Simulation summary

Experimentally, SnS (Pnma) has a volume of 24.19 Å³/atom (diffraction).
Task: estimate the PBE result for alpha-SnS (Pnma).
Answer: volume 25.5 Å³ per atom

Q: What does PBE give for a CaTi2O5(010) slab (Pmmn) (11.8 Å thick film)?
A: The ionization potential is 6.69 eV.

Q: What does PBEsol give for a neutral lithium monovacancy (6-fold site) in Li2ZrWO6 (R3) (40 atoms per supercell)?
A: The net spin moment of the cell is 0.999 μB and the largest spin moment on one atom is 0.089 μB.

Task: estimate the PBE+D3(BJ) result for PdTiMoS6 (Cm).
Answer: energy of formation -0.82 eV per atom

Q: What does GFN1-xTB (tight binding) give for alpha-Ge?
A: The highest zone-centre vibration of the computed cell is 208.4 cm⁻¹.

Task: estimate the PBEsol result for a Ga3PAs2(11-20) slab (P3m1) (3.9 Å thick film).
Answer: ionization potential 5.33 eV

Q: What does r²SCAN give for a two-dimensional (2D) nanosheet of TiPtSeS2Te (remark: doubtful: it includes the strain energy of another functional's geometry)?
A: The energy of mixing from TiPtSe3Te and TiPtS3Te as such sheets is -20.90 meV/atom.

Task: estimate the HSE06 result for the (11-20) surface of HgCdSTe (P3m1) (4.4 Å film).
Answer: ionization potential 6.14 eV